Simulation summary

NiSb2 [Pnnm, No. 58], (010) in-plane biaxial strain of -1.5% / RPBE / density of states N(E) averaged over approximately E_F ± 0.2 eV: 0.428 states/eV per atom
Fe [Fm-3m] / DFT (PBE) / density of states N(E) averaged over approximately E_F ± 0.2 eV: 1.614 states/eV per atom / average Fermi velocity: 3.768 10⁵ m/s
Ag5CuSn2 [Pmm2, No. 25] / DFT (PBE) / density of states N(E) averaged over approximately E_F ± 0.2 eV: 0.294 states/eV per atom
TaPtS4 [P2/m] / PBE+rVV10L / density of states N(E) averaged over approximately E_F ± 0.2 eV: 0.588 states/eV per atom
VZrTi2N4 [C2/m] / DFT (PBEsol) / density of states N(E) averaged over approximately E_F ± 0.2 eV: 0.436 states/eV per atom / spin polarisation of the electronic states near the Fermi level: -2.27 % / highest spin magnetic moment among all atomic sites: 0.558 μ_B
MoS2Zr [Pmm2, No. 25] / DFT (PBE) / density of states N(E) averaged over approximately E_F ± 0.2 eV: 0.591 states/eV per atom / average Fermi velocity: 4.006 10⁵ m/s
MnPt [R-3m, No. 166] / LDA (VWN) (remark: not the ground state) / density of states N(E) averaged over approximately E_F ± 0.2 eV: 1.197 states/eV per atom / average Fermi velocity: 3.321 10⁵ m/s / spin polarisation of the electronic states near the Fermi level: 13.98 % / highest spin magnetic moment among all atomic sites: 3.417 μ_B; vs experiment: MnPt (P4/mmm): ordered moment = 4.3 μB (powder, for Mn, 295 K, neutron diffraction)
Pt2P [Fm-3m] / DFT (PBEsol) / density of states N(E) averaged over approximately E_F ± 0.2 eV: 0.941 states/eV per atom / average Fermi velocity: 3.760 10⁵ m/s
Hf5CN4 [R-3m] / DFT-LDA / density of states N(E) averaged over approximately E_F ± 0.2 eV: 0.277 states/eV per atom
HfRu4Si4Ta [P4/mmm, No. 123], in the unit cell of Ru4HfZrSi4 / BLYP / density of states N(E) averaged over approximately E_F ± 0.2 eV: 0.558 states/eV per atom
AgCuInPt [Pmmm, No. 47] / AM05 / density of states N(E) averaged over approximately E_F ± 0.2 eV: 0.374 states/eV per atom / average Fermi velocity: 7.841 10⁵ m/s
MnO2 [Pnnm, No. 58] / DFT-LDA / density of states N(E) averaged over approximately E_F ± 0.2 eV: 0.332 states/eV per atom / highest spin magnetic moment among all atomic sites: 2.046 μ_B; vs experiment: MnO2 (P42/mnm): ordered moment = 2.34 μB (for Mn)
IrV3O6 [R3m], +1.5% biaxial strain in the (0001) plane / DFT (PBE) / density of states N(E) averaged over approximately E_F ± 0.2 eV: 0.662 states/eV per atom / ΔE vs. the undeformed cell: 5.292 meV/atom / average in-plane normal stress (+ tensile, − compressive): 2.739 GPa
NaLaSn2S6 [P4/mmm] / WC / density of states N(E) averaged over approximately E_F ± 0.2 eV: 0.197 states/eV per atom
Pt2SnSi [Pmn21] / r2SCAN+rVV10 / density of states N(E) averaged over approximately E_F ± 0.2 eV: 0.266 states/eV per atom
B2 AlRu [Pm-3m, No. 221], in the unit cell of RuGa / DFT (PBE) / density of states N(E) averaged over approximately E_F ± 0.2 eV: 0.843 states/eV per atom / average Fermi velocity: 5.292 10⁵ m/s / polycrystalline shear modulus in the Voigt-Reuss-Hill approximation: 98.26 GPa / VRH-averaged elastic modulus E: 250.0 GPa / elastic tensor component C11: 286.2 GPa / elastic tensor component C12: 131.4 GPa; vs experiment: unstrained AlRu (Pm-3m): shear modulus = 106 GPa (polycrystal, experimental column of Table 8); unstrained AlRu (B2, Pm-3m): Young's modulus = 267 GPa
fcc In / WC / density of states N(E) averaged over approximately E_F ± 0.2 eV: 0.454 states/eV per atom / average Fermi velocity: 14.60 10⁵ m/s / elastic tensor component C12: 44.11 GPa
S2Se2SnV, sheet / WC / density of states N(E) averaged over approximately E_F ± 0.2 eV: 0.507 states/eV per atom / spin polarisation of the electronic states near the Fermi level: 58.54 % / highest spin magnetic moment among all atomic sites: 0.867 μ_B
Cu2FeSnS4 [I-42m], +1.5% uniaxial strain along [110] / DFT-LDA / density of states N(E) averaged over approximately E_F ± 0.2 eV: 0.447 states/eV per atom / spin polarisation of the electronic states near the Fermi level: -38.52 % / highest spin magnetic moment among all atomic sites: 2.807 μ_B / ΔE vs. the undeformed cell: 0.898 meV/atom / uniaxial normal stress (compression negative): 1.015 GPa
AgCa2Co [P4/mmm, No. 123] / revPBE / density of states N(E) averaged over approximately E_F ± 0.2 eV: 1.139 states/eV per atom / average Fermi velocity: 2.325 10⁵ m/s / spin polarisation of the electronic states near the Fermi level: -67.98 % / highest spin magnetic moment among all atomic sites: 1.276 μ_B
Cu2Te [I41/amd] / DFT (PBE) (remark: doubtful) / density of states N(E) averaged over approximately E_F ± 0.2 eV: 0.043 states/eV per atom
AuIn3Sn [Cm, No. 8], under uniaxial strain of -1% in the [010] direction / DFT (PBE) / density of states N(E) averaged over approximately E_F ± 0.2 eV: 0.439 states/eV per atom / ΔE vs. the undeformed cell: 0.205 meV/atom / uniaxial normal stress (compression negative): -0.112 GPa
NbP [P-6m2, No. 187], +1.5% (0001) biaxial strain, out-of-plane dimension fixed / DFT (PBE) / density of states N(E) averaged over approximately E_F ± 0.2 eV: 0.293 states/eV per atom / average Fermi velocity: 3.098 10⁵ m/s / ΔE vs. the undeformed cell: 7.997 meV/atom / average in-plane normal stress (+ tensile, − compressive): 5.214 GPa
PtRu9 [P-6m2, No. 187], under 1.5 GPa / DFT (PBEsol) / density of states N(E) averaged over approximately E_F ± 0.2 eV: 0.846 states/eV per atom